C6H10Cl4N2Pt (P21/c): theory against experiment

Volume
- calculated, r²SCAN+rVV10: 12.89 Å³/atom
- expt.: 13.30 Å³/atom (100 K, diffraction)